Formula; Space group; Case; expt.; Functional; Remark; Result
ThS2 (thorium disulphide); Fm-3m; -; -; GGA-PBEsol; -; "calculated widest gap in the density of states around EF 2.367 eV; calculated occupied-unoccupied gap 2.367 eV"
Pb3O4; P42/mbc; Sr substituting for Pb (6-fold site), 1 in 12; undoped Pb3O4 (red lead, P42/mbc): band gap 2.14 eV; r²SCAN+rVV10; doubtful: the moment doesn't fit the electron count, so bands are partly filled on this k-mesh; "calculated widest gap in the density of states around EF 1.272 eV; calculated occupied-unoccupied gap 0.000 eV"
BaI2 (barium diiodide); P31m; Se substituting for I (4-fold site), 1 of 18 replaced; -; HSE06@PBE; -; "calculated widest gap in the density of states around EF 2.087 eV; calculated occupied-unoccupied gap 1.607 eV; net spin magnetisation per cell 1 Bohr magnetons; highest spin moment of any atom 0.276 Bohr magnetons"
Ruddlesden-Popper distrontium titanate; -; -; optical gap 3.46 eV (from a Tauc plot for an indirect gap, at an unstated temperature, by diffuse reflectance, on a powder); PBEsol+U; -; "calculated widest gap in the density of states around EF 2.278 eV; calculated occupied-unoccupied gap 2.278 eV"
chalcopyrite CuBS2; -; -; optical gap 3.61 eV (at an unstated temperature, by diffuse reflectance, on a powder); HSE; -; "calculated widest gap in the density of states around EF 2.788 eV; calculated occupied-unoccupied gap 2.788 eV"
Bi2 Cd1 O6 Pb1; R3; F substituting for O (site 1 of 2), 1 of 24 replaced; -; WC; doubtful: the cells may differ in a second way, such as a distortion that only some of them made, so their differences needn't come from the stated change; "calculated widest gap in the density of states around EF 0.886 eV; calculated occupied-unoccupied gap 0.225 eV"
Cs3 F1 H2; I4/mmm; O substituting for F, 1 of 5 replaced; -; HSE; -; "calculated widest gap in the density of states around EF 2.078 eV; calculated occupied-unoccupied gap 1.553 eV; net spin magnetisation per cell 1 Bohr magnetons; highest spin moment of any atom 0.735 Bohr magnetons"
ordered Rb0.5Na0.5MgP; P4mm; Cs substituting for Rb, 1 of 8 replaced; -; ωB97X; -; "calculated widest gap in the density of states around EF 6.127 eV; calculated occupied-unoccupied gap 6.127 eV"
Ba4 Li1 O12 Sb3; Im-3m; Y substituting for Ba, 1 of 8 replaced; -; HISS; doubtful: the moment doesn't fit the electron count, so bands are partly filled on this k-mesh; "calculated widest gap in the density of states around EF 3.839 eV; calculated occupied-unoccupied gap 0.000 eV; net spin magnetisation per cell 0.750 Bohr magnetons; highest spin moment of any atom 0.032 Bohr magnetons"
Cd6 S2 Se1 Te3; P3m1; neutral antisite Te on the S sublattice (site 2 of 2), calculated in a cell of 36 atoms; -; B3LYP; -; "calculated widest gap in the density of states around EF 1.310 eV; calculated occupied-unoccupied gap 1.310 eV"
CaSO4 (anhydrous calcium sulfate); I41/a; neutral missing S atom, calculated in a cell of 24 atoms; -; HSE; -; "calculated widest gap in the density of states around EF 2.474 eV; calculated occupied-unoccupied gap 2.458 eV; net spin magnetisation per cell 2 Bohr magnetons; highest spin moment of any atom 0.428 Bohr magnetons"
Cs2U2O7 (caesium diuranate); C2/m; neutral missing U atom, calculated in a cell of 33 atoms; -; TASK; -; "calculated widest gap in the density of states around EF 1.434 eV; calculated occupied-unoccupied gap 0.000 eV"
Br3 Cu2 Hg1 I1; P1; Te substituting for I, 1 of 5 replaced; -; HSE; doubtful; calculated widest gap in the density of states around EF 0.931 eV
S2 Se8 Sn4 Zr1; P3m1; neutral missing Se atom (site 5 of 8), calculated in a cell of 45 atoms; -; r²SCAN; -; "calculated widest gap in the density of states around EF 0.517 eV; calculated occupied-unoccupied gap 0.517 eV"
Au1 Br3 Rb4; Cmmm; -; -; HSE12s; -; "calculated widest gap in the density of states around EF 3.670 eV; calculated occupied-unoccupied gap 3.670 eV"
NiAs-type baria; P63/mmc; Rb substituting for Ba, 1 of 18 replaced; undoped BaO (phase not stated): band gap 3.98 eV (2 K, direct, at X); PBEsol+D3(BJ); -; "calculated widest gap in the density of states around EF 2.466 eV; calculated occupied-unoccupied gap 0.000 eV"